First-principles data

DFT (PBEsol) run on HfTiRuCu in P4mm, (110) surface, 8.8 Å film finished: surface formation energy = 2.04 J/m²
rev-vdW-DF2 run on skippenite (Bi2Se2Te), atomically thin sheet, 3 layers finished: energy of cleavage = 0.40 J/m²
r²SCAN+rVV10 run on GePb3C3Sn in P3m1, (11-20) surface, 9.9 Å film (remark: doubtful: it includes the strain energy of another functional's geometry) finished: surface formation energy = 1.02 J/m²
DFT (PBEsol) run on lanthanum monoxide in Fm-3m, (110)-oriented surface, 5.4 Å film finished: average nearest-neighbour interatomic distance = 2.467 Å, vertical distance between the film's topmost and bottommost nuclei = 3.489 Å, minimum atomic pair distance r_min = 2.426 Å
DFT-LDA run on Sn2SSe in R-3m, neutral S vacancy (V_S), 28-atom cell, from the pure elements (remark: doubtful: it includes the strain energy of another functional's geometry) finished: formation enthalpy = 2.52 eV
PET-MAD-S 1.6 (machine-learned potential) run on NaTiAsCl in R3m finished: lowest zone-centre optic mode frequency (negative when imaginary) = 113.4 cm^-1
DFT (r2SCAN) run on CsNaK2Cl4 in Amm2 finished: me* = 0.48 m₀
MACE-MPA-0 (machine-learned potential) run on rock-salt scandium phosphide finished: average volume per atom = 18.7 A^3/atom [lab value: volume = 18.74 Å³/atom (diffraction)]
DFT (PBE) run on hexagonal germanium dioxide, (0001)-oriented surface, 9.6 Å film finished: electron affinity (EA) = 4.93 eV
DFT (PBE) run on Hg2Zn2Se2TeS in R3m, (11-20)-oriented surface, 10.7 Å film finished: average nearest-neighbour interatomic distance = 2.490 Å, vertical distance between the film's topmost and bottommost nuclei = 9.222 Å, minimum atomic pair distance r_min = 2.315 Å
r²SCAN+SOC run on LaAg2 in Imma, (110) surface, 8.0 Å film (remark: doubtful: it includes the strain energy of another functional's geometry) finished: surface formation energy = 1.01 J/m²
DFT (PBEsol) run on Ti2TaNbSi8 in C222 finished: mean interatomic distance between tantalum and its 10 nearest neighbouring atoms = 2.683 Å
PBEsol+D3(BJ) run on GeSiO4 in Cmmm, (100)-oriented surface, 12.3 Å film (remark: doubtful: it includes the strain energy of another functional's geometry) finished: surface formation energy = 1.72 J/m²
DFT-LDA run on Ge2STe in Cm, (010)-oriented surface, 4.0 Å film finished: calculated energy gap = 0.96 eV
HSEsol run on BiSb5Te9 in Cm, atomically thin sheet, 1 layer finished: ionisation energy = 5.35 eV
DFT (PBEsol) run on InAlAsSb in P3m1 finished: cell length a = 4.318 Å, lattice constant c = 7.083 Å, theoretical density = 4.915 g cm⁻³, average nearest-neighbour interatomic distance = 2.558 Å, minimum atomic pair distance r_min = 2.466 Å
PET-MAD-S 1.6 (machine-learned potential) run on Al3In in Pm-3m finished: arithmetic mean of the Voigt and Reuss shear moduli = 14.96 GPa, isotropic Young's modulus in the Voigt–Reuss–Hill (VRH) scheme = 42.06 GPa, mixing enthalpy (reference states: Al and In, both in space group Fm-3m) = 146.3 meV per atom, Voigt-Reuss-Hill Poisson ratio ν_VRH = 0.406, longitudinal wave velocity of the polycrystalline aggregate = 4.606 km/s, transverse elastic wave velocity in the polycrystal = 1.833 km/s
DFT-LDA run on BiSbSe2Te, As-on-Se substitution (As_Se) (next to 1 Bi and 2 Sb) in a sheet, 1 in 8 (remark: doubtful) finished: work function = 5.66 eV
DFT-LDA run on Ge2Si3 in R3m, neutral Ge vacancy (V_Ge) (site 1 of 4), 40-atom cell finished: calculated ε(lowest unoccupied) − ε(highest occupied) = 0.000 eV
DFT-LDA run on ZnCdSe2 in P-4m2 finished: arithmetic mean of the Voigt and Reuss shear moduli = 16.20 GPa, isotropic Young's modulus in the Voigt–Reuss–Hill (VRH) scheme = 41.36 GPa
DFT (PBE) run on YPd2Sb2 in P4/nmm finished: average DOS within approximately ±0.2 eV of the Fermi level = 0.514 states/eV per atom
AM05 run on CsKSe in F-43m, (110)-oriented surface, 5.7 Å film finished: electron affinity (EA) = 1.25 eV
rigid-ion Morse (force field) run on rock-salt barium oxide finished: average volume per atom = 20.8 A^3/atom
DFT (PBEsol) run on LaTh3Zn2 in Fmm2, (110)-oriented surface, 9.7 Å film finished: surface formation energy = 1.23 J/m²